DFT results

With HSEsol, we obtain for hexagonal V3N (space group No. 182) (remark: without LO-TO splitting) a highest zone-center phonon of 722 cm-1.
With DFT-r2SCAN, we obtain for monoclinic ordered Sr2.5Ca0.5Ag2In (space group No. 12) (remark: without LO-TO splitting) a highest zone-center phonon of 163 cm-1.
With DFT-HSE06, we obtain for rhombohedral Y2In2GaN5 (space group No. 166) (remark: without LO-TO splitting) a highest zone-center phonon of 616 cm-1.
Calculations on trigonal ordered In0.75Ga0.25Sb0.5As1.5 (space group No. 156) with DFT-PBEsol (remark: without LO-TO splitting) yield a highest zone-center phonon of 233 cm-1.
Calculations on SnO (space group Pca21) with DFT (LDA) (remark: without LO-TO splitting) yield a highest zone-center phonon of 511 cm-1.
Calculations on cubic LiAg2Si (space group No. 225) (on the lattice of LiCu2Si) with AM05 (remark: without LO-TO splitting) yield a highest zone-center phonon of 518 cm-1.
With DFT (LDA), we obtain for tetragonal NaBaSF (space group No. 129) (remark: without LO-TO splitting) a highest zone-center phonon of 330 cm-1.
With DFT (LDA), we obtain for hexagonal LiHfNO (space group No. 187) (remark: without LO-TO splitting) a highest zone-center phonon of 631 cm-1.
Calculations on L12 Mg3In with vdW-DF (remark: without LO-TO splitting) yield a highest zone-center phonon of 223 cm-1.
Calculations on SiO2 (space group C2221) with r²SCAN+D4 (remark: without LO-TO splitting) yield a highest zone-center phonon of 1262 cm-1. When SiO2 (rutile (stishovite), P42/mnm) is measured, the highest zone-centre phonon is 967 cm⁻¹ (Raman scattering).
Calculations on hexagonal TaMoInC (space group No. 187) with DFT-HSE06 (remark: without LO-TO splitting) yield a highest zone-center phonon of 682 cm-1.
Calculations on GaAl4NAs4 (space group Imm2) (at 6 GPa) with PET-OMAD-S (machine-learned potential) (remark: without LO-TO splitting) yield a highest zone-center phonon of 707 cm-1.
Calculations on tetragonal Mg2PbSiAs4 (space group No. 82) with DFT-PBEsol (remark: without LO-TO splitting) yield a highest zone-center phonon of 374 cm-1.
Calculations on monoclinic ordered In0.75Al0.25P0.75As0.25 (space group No. 8) with DFT-PBEsol (remark: without LO-TO splitting) yield a highest zone-center phonon of 410 cm-1.
Calculations on tetragonal ordered Mg0.25Cd0.25Zn0.5S (space group No. 111) with SevenNet-0 (machine-learned potential) (remark: without LO-TO splitting) yield a highest zone-center phonon of 315 cm-1.
Calculations on hexagonal PtAg5 (space group No. 189) with DFT-PBEsol (remark: without LO-TO splitting) yield a highest zone-center phonon of 183 cm-1.